Calculations on Hf6NiAlSb (P-6) (pH: 10.5) with a Pourbaix diagram (r²SCAN, with tabulated energies of ions and oxides) yield a Gibbs free energy relative to the stable Pourbaix phases at 0 V and pH 10.5 of 4.36 eV per atom, a proportion of atoms other than O and H forming aqueous or gaseous species at 0 V and pH 10.5 of 11 % and a volume ratio of oxygen-containing solid products to the parent phase at pH 10.5 and 0 V of 1.2.